r²SCAN gives RhZnTe (F-43m, No. 216) ((110)-plane biaxial strain: +2.4%, cell clamped out of plane) a density of states within about 0.2 eV of the Fermi energy of 0.482 states/eV per atom, an average electron speed at the Fermi level of 6.114 10⁵ m/s, an energy relative to the unstrained structure of 15.52 meV/atom and a mean in-plane stress σ∥ (positive = tensile) of 5.222 GPa.
GGA-PBEsol predicts that CoSb2-type IrN2 (-2.25% equibiaxial strain in (100)) (remark: doubtful) has a harmonic mean of the directional hole effective masses of 0.434 m₀.
LDA gives PdLi2S2 (Cmc21, No. 36) (remark: doubtful: it includes the strain energy of another functional's geometry) a ΔHf of -1.00 eV per atom.
revTPSS gives FeSc2Mg (P4/mmm, No. 123) (+2% equibiaxial strain in (001)) a calculated energy band gap of 0.00 eV.
r²SCAN predicts that Ga5N2PAs2 (Imm2, No. 44) has a mean atomic volume of 17.1 Å^3/atom.
M05 predicts that WSrO4 (P2/c, No. 13) has a calculated energy band gap of 5.84 eV.
rev-vdW-DF2 gives VMoTe4 (P-3m1, No. 164) a magnetization M of 0.14 μB/atom.
BLYP+D3 gives HgCdMg4S6 (P1, No. 1) (remark: doubtful: it includes the strain energy of another functional's geometry) a ΔHf of -1.52 eV per atom.
r²SCAN gives Co5Zr (F-43m, No. 216) a second-order elastic constant C44 of 92.11 GPa, a largest local spin magnetic moment μ_spin of 1.886 μ_B, a ν (Hill average) of 0.344, a longitudinal wave speed cL in a polycrystal of 5.529 km/s, a polycrystalline shear wave velocity of 2.693 km/s and a θD from elastic constants of 386.7 K.
HSE predicts that Ta2HgO6 (P42/mnm, No. 136) (-1.5% equibiaxial strain in (001)) has a lattice strain perpendicular to the (001) planes of 1.526 %.
r²SCAN gives Rb2Sb2OSe3 (P1, No. 1) (remark: doubtful) an average electron effective mass of 0.91 m₀.
r²SCAN predicts that RhPd3 (Pmmn) (remark: doubtful: the run may have ended in a false, metastable or unconverged electronic or spin state) has a magnetization M of 0.00 μB/atom.
GGA-PBEsol gives Zr2Mo3WO16 (P1) (+0.5% biaxial strain in the (001) plane) a mean atomic volume of 13.0 Å^3/atom.
LDA predicts that C4H10Se (P21) (at 1 GPa) has a harmonic mean of the directional hole effective masses of 4.000 m₀.
As measured, unstrained IrU (P21/c) has a band gap of 0 eV (a metal, no gap). HSE gives IrU (P21/c, No. 14) (+4.5% strain along [010], no Poisson relaxation) a calculated energy band gap of 0.00 eV.
SevenNet-0 (machine-learned potential) gives MnFe3Ni3 (R3m) (remark: without LO-TO splitting) a maximum zone-center phonon frequency (no LO-TO splitting) of 342 1/cm.
LDA+U+SOC predicts that LuPtSi (I41md) has a density of states within about 0.2 eV of the Fermi energy of 0.541 states/eV per atom.
SevenNet-l3i5 (machine-learned potential) predicts that Sn8AuCu (C222, No. 21) (+0.8% equibiaxial strain in (010)) has an energy relative to the unstrained structure of 0.447 meV/atom and a mean in-plane stress σ∥ (positive = tensile) of 0.350 GPa.
PBE+U predicts that V2CrCs2O8 (Pba2, No. 32) has a magnetization M of 0.15 μB/atom.
SevenNet-0 (machine-learned potential) predicts that SnNi2Pd2Ge (C2/m, No. 12) has a B0 of 150 GPa.
SevenNet-l3i5 (machine-learned potential) predicts that FeZr2As2 (P63/mmc, No. 194) (remark: doubtful: it relaxed to a cell whose proportions differ from the given one's by over 8%) has a second-order elastic constant C44 of 74.19 GPa, a ν (Hill average) of 0.357, a longitudinal wave speed cL in a polycrystal of 5.298 km/s, a polycrystalline shear wave velocity of 2.495 km/s and a θD from elastic constants of 319.9 K.
PBEsol+D3(BJ) gives C22H12N2O2S (P-1, No. 2) (remark: doubtful) an average electron effective mass of 4.86 m₀.
MACE-MPA-0 (machine-learned potential) predicts that IrGe (P213, No. 198) (remark: without LO-TO splitting) has a maximum zone-center phonon frequency (no LO-TO splitting) of 194 1/cm.
HSE gives Zr3Se (Cmcm, No. 63) a density of states within about 0.2 eV of the Fermi energy of 0.387 states/eV per atom.